First-principles data

[LDA] ε-tellurium(IV) iodide: calculated band gap = 1.47 eV
[SCAN] Co₆Ge₄Si₂Zr in P6̄m2: calculated band gap = 0.00 eV
[GGA-PBEsol] ClH₄Na₂O₄Sc in P4/nmm, cell parameters taken from Na₂H₄AlO₄Cl: calculated band gap = 4.66 eV
[HISS] Ba₅Mg in P4/mmm: calculated band gap = 0.00 eV
[r2SCAN+D3(BJ)] PdSiZr in Pnma, ε_biax = +3% in the (001) plane: calculated band gap = 0.00 eV
[GGA-PBEsol] RbKSrCr2O8 in R3m, +4.5% biaxial strain in the (0001) plane: calculated band gap = 2.86 eV
[M08-SO] As₄LaSc₃Se₄ in Pm, cell parameters taken from LaSc₃As₄Te₄: calculated band gap = 2.55 eV
[optB88-vdW] P₄Se₇Si in P3̄m1: calculated band gap = 0.15 eV
[PBE0@PBE] AlInSb₂ in P4̄m2, at 2 GPa: calculated band gap = 1.95 eV
[optPBE-vdW] Pb₃SeTe₂ in P3̄m1: calculated band gap = 0.77 eV
[vdW-DF3-opt1] Al₂O₉Sr₃Ti in P3̄m1, +3% [0001] uniaxial strain: calculated band gap = 0.00 eV
[LAK] NbO₄Sn in Cmmm: calculated band gap = 0.00 eV
[HSE] AgNa₂O₂Tl in I4/mmm: calculated band gap = 0.00 eV
[HISS] Cr₃Fe₂O₁₂ in P2₁/c (remark: not the ground state): calculated band gap = 3.46 eV
[N12] HgPb₅S₆ in C2/m: calculated band gap = 0.68 eV
[rev-vdW-DF2] S₃SeSn₂Te₂V in Cm, cell parameters taken from TaSn₂S₃Te₂Se: calculated band gap = 0.00 eV
[r²SCAN] Au₅Cr in C2/m: calculated band gap = 0.00 eV
[HSE] Hg₃Mg₂S₆Zn in P3m1, at 1 GPa: calculated band gap = 1.52 eV
[rSCAN] Al₃O₁₄SbSi₂Sr₃ in P321, ε_biax = +1.5% in the (0001) plane: calculated band gap = 4.70 eV
[rev-vdW-DF2] lead monotelluride (PbTe) in Cmcm: calculated band gap = 0.59 eV; vs measured: PbTe (rock salt, Fm-3m): band gap 0.19 eV (4 K, earlier experiment)
[LDA] NbNi₇ in Fm3̄m: calculated band gap = 0.00 eV
[r²SCAN] GeMn₁₆Pb in C2/m: calculated band gap = 0.00 eV
[EV93] CaI₄Na₂ in C2/m: calculated band gap = 3.75 eV
[DD-r2SCANH] AsAuCs₂ in Cmcm: calculated band gap = 1.73 eV
[PBEsol+DMFT] Mn₅Pt in Cmmm: calculated band gap = 0.00 eV
[r²SCAN] Ga4Al3P6As in R3m: calculated band gap = 1.68 eV
[GGA-PBEsol] Co₆CrSn in P4/mmm (remark: doubtful): calculated band gap = 0.00 eV
[r²SCAN] Ga4NP2As in Pmm2: calculated band gap = 0.60 eV
[PBE0] rock-salt rubidium fluoride: calculated band gap = 8.51 eV; vs measured: band gap 10.3 eV (rock salt, mostly low-temperature values)
[HSE12s] AuCuPtSc in Pmmm: calculated band gap = 0.00 eV
[optB88-vdW] PRu₆Sn₅ in Immm: calculated band gap = 0.00 eV
[HSE06+D3(BJ)] HfPtS₈Zr₂ in P2/m: calculated band gap = 1.79 eV